First-principles data

Compound	Symmetry	System	Theory	Remark	Result	expt.
SrMg	Pm-3m	-	PBE	-	elastic modulus C44 19.30 GPa; isotropic Poisson ratio (VRH) 0.253; longitudinal wave velocity of the polycrystalline aggregate 3.748 km s⁻¹; transverse acoustic velocity vT in polycrystalline form 2.155 km s⁻¹; ΘD (elastic) 214.4 K	-
HfSi3C4	P-4m2	-	GFN1-xTB (tight binding)	doubtful: the cell is unstable against strain in DFT	elastic modulus C44 27.25 GPa; isotropic Poisson ratio (VRH) 0.354; longitudinal wave velocity of the polycrystalline aggregate 6.792 km s⁻¹; transverse acoustic velocity vT in polycrystalline form 3.226 km s⁻¹; ΘD (elastic) 465.6 K	-
MgCdS2	R3m	-	vdW-DF-C09	-	theoretical VBM–CBM gap 1.97 eV	-
ScGe2SbTe5	P3m1	-	rev-vdW-DF2	-	unit-cell parameter a 4.215 angstrom; c 17.06 angstrom; density ρ 6.010 g/cm^3; ⟨dNN⟩ 2.932 angstrom; smallest first-neighbour distance of germanium 2.908 angstrom; maximum first-shell bond length around germanium 3.099 angstrom	-
TaTi3Si4	Pmmm	-	r2SCAN+D3(BJ)	-	formation energy from the elements -0.51 eV atom⁻¹	-
mercuric iodide	-	two-dimensional structure	PBE	-	VBM depth below vacuum 6.21 eV	-
wurtzite gallium nitride	P63mc	+1% biaxial strain in the (0001) plane	Stillinger-Weber (force field)	without LO-TO splitting	maximum zone-center phonon frequency (no LO-TO splitting) 857 cm^-1	unstrained GaN (P63mc): highest zone-centre phonon = 692 cm⁻¹ (300 K, inelastic x-ray scattering)
GaAl2N3	Cm	Cm order with 39% unlike pairs	PBE+D3	doubtful: it includes the strain energy of another functional's geometry	configurational energy relative to the ordered Cm structure containing 44% unlike pairs -0.877 meV/atom	-